Within HSE06, BaPtSe₆ in #2 is found to have a theoretical VBM–CBM gap of 1.56 eV.

SrHSCl in #186 was studied in HSE06, where its theoretical minimum direct band gap equals 5.176 eV.

Within MS-PBEl, MnP-type NiSi in Pnma (+2% uniaxial strain along [100]) is found to have a density of states within about 0.2 eV of the Fermi energy of 0.235 states/eV per atom, an energy difference ΔE with respect to the unstrained lattice of 2.234 meV/atom and a σ_uniaxial (tensile > 0) of 3.191 GPa.

LaCo2B2 in I4/mmm (-3% biaxial strain in the (001) plane) was studied in BEEF-vdW, where its mean atomic volume equals 12.9 Å^3/atom.

Within HSE06, Ta₅Ru in #12 (+3% [010] uniaxial strain, lateral dimensions fixed) is found to have a density of states within about 0.2 eV of the Fermi energy of 0.550 states/eV per atom, an energy difference ΔE with respect to the unstrained lattice of 16.07 meV/atom and a σ_uniaxial (tensile > 0) of 9.532 GPa.

Within mBEEF, PtFe₂Pd in #123 is found to have a density of states within about 0.4 eV of the Fermi energy of 0.631 states/eV per atom, a spin polarisation near the Fermi level of -56.76 % and a largest local spin magnetic moment μ_spin of 3.218 Bohr magnetons.

Within r²SCAN, Ca₂ZnO₃ in #9 is found to have a ⟨dNN⟩ (Ca site, 4-fold coordination) of 2.238 Å.

CaTi₂Cu₃ in #123 was studied in LDA, where its magnetic moment per atom equals 0.13 μB per atom.

WMnMoAl in #216 was studied in HSE06, where its mean atomic volume equals 15.2 Å^3/atom.

Within PBEsol, Ni3AgAu2In6 in R-3 (+1.5% biaxial strain in the (0001) plane) is found to have a mean atomic volume of 19.7 Å^3/atom.

Within HSE06+D3(BJ), TiMoSSe₃ in #156 is found to have a heat of formation of -1.02 eV/atom.

KAgO in #129 was studied in rVV10, where its mean atomic volume equals 17.8 Å^3/atom. Experimentally, KAgO (I-4m2) has a volume of 22.34 Å³/atom (diffraction).

Within PBEsol, B3 beryllium telluride (+1.2% biaxial strain parallel to (110)) is found to have an energy difference ΔE with respect to the unstrained lattice of 2.391 meV/atom and a ⟨σ∥⟩ (tension positive) of 1.598 GPa.

Within PBEsol, ordered CdGeAs₀.₅P₁.₅ in #5 (uniaxial strain ∥ [100]: -2%) is found to have a mean atomic volume of 22.6 Å^3/atom.

Within PBEsol, MnZnP2O7 in C2 (remark: doubtful) is found to have a hole conductivity effective mass (directional harmonic mean) of 1.734 m0.

Ta₂MnFeRu₄ in #139 was studied in PBEsol, where its frequency of the lowest Γ-point optical mode (negative values denote imaginary frequencies) equals 85.26 cm^-1.

Within PBEsol, ordered AlAs₀.₂₅Sb₀.₇₅ in #121 is found to have a heat of formation of -0.19 eV/atom.

Within HSE06, FePb₂ in #69 is found to have a heat of formation of 0.22 eV/atom.

Within r²SCAN, TaCrIr10 in C2/m is found to have a mean atomic volume of 14.3 Å^3/atom.

Within r²SCAN, Li₃CeBi₂ in #164 (+1.5% biaxial strain parallel to (101̄0)) is found to have a largest local spin magnetic moment μ_spin of 1.060 Bohr magnetons, an energy difference ΔE with respect to the unstrained lattice of 2.780 meV/atom and a ⟨σ∥⟩ (tension positive) of 1.197 GPa.

Within LDA, ordered BeTe₀.₇₅S₀.₂₅ in #6 (remark: doubtful: it includes the strain energy of another functional's geometry) is found to have an alloy formation enthalpy from the R3̄m parent compounds BeTe and BeS of 40.42 meV/atom.

RbScZnBr₃Cl₃ in #1 was studied in PBEsol, where its ω_max(Γ) of the simulation cell equals 309.1 cm^-1 and its alloy formation enthalpy from the P312 parent compounds RbScZnBr₆ and RbScZnCl₆ equals 0.131 meV/atom.

Within M06-SX, BaMn2BiAs in I4mm (remark: not the ground state) is found to have a theoretical VBM–CBM gap of 0.00 eV.

ScRhGa₅ in #123 was studied in MS1, where its mean atomic volume equals 16.8 Å^3/atom.